Simulation summary

| compound | symmetry | system | theory | remark | atomic volume [Å^3/atom] | lab value |
|---|---|---|---|---|---|---|
| AgZr₂C | P6₃/mmc | - | PET-OMat-S (machine-learned potential) | - | 17 | - |
| MoW₂O₉ | Cmmm | +2% (010) biaxial strain | DFT-PBE | - | 16 | - |
| β-AlLi | - | - | DFT-PBE | - | 16 | - |
| body-centered cubic Mo | - | - | DFT-PBEsol | - | 15 | volume 15.58 Å³/atom (diffraction) |
| Zn₃PbSe₂Te₂ | Cm | -1.2% (010) biaxial strain | SevenNet-l3i5+D3(BJ) (machine-learned potential) | - | 28 | - |
| zincblende Sn₀.₅Ge₀.₅ | - | - | PET-OMAD-S (machine-learned potential) | - | 29 | - |
| B1 MgO | - | -1.5% [111] uniaxial strain | rigid-ion Morse (force field) | - | 9 | unstrained MgO (Fm-3m): volume 9.33 Å³/atom (298 K, diffraction) |
| CSi₂ | P-3m1 | +0.75% [11-20] uniaxial strain | DFT-PBEsol | - | 13 | - |
| MgCd2ZnS4 | P3m1 | -1.2% uniaxial strain along [11-20] | PET-MAD-S 1.6 (machine-learned potential) | - | 23 | - |
| Ta₂O₅ | Pmmn | +1% (100) biaxial strain | PET-MAD-S 1.6 (machine-learned potential) | - | 14 | unstrained Ta2O5 (Pmmm): volume 12.73 Å³/atom (diffraction) |
| Pb2TiZrO6 | Amm2 | - | MACE-MPA-0 (machine-learned potential) | doubtful: it relaxed to a cell whose proportions differ from the given one's by over 8% | 15 | - |
| CdZn2Sc2O6 | R3m | - | MACE-MPA-0+D3(BJ) (machine-learned potential) | - | 13 | - |
| 3R-WS2 | R3m | +2% uniaxial strain along [0001] | MACE-MPA-0+D3(BJ) (machine-learned potential) | - | 18 | unstrained WS2 (R3m): volume 17.74 Å³/atom (diffraction) |
| Zr₂SrBaO₆ | Amm2 | +0.5% [001] uniaxial strain | rigid-ion Morse (force field) | doubtful | 15 | - |
| ZnAl2ZrN4 | Pm | - | DFT-PBEsol | - | 12 | - |
| W₃V₂C₂N₃ | Pm | - | DFT (LDA) | - | 9 | - |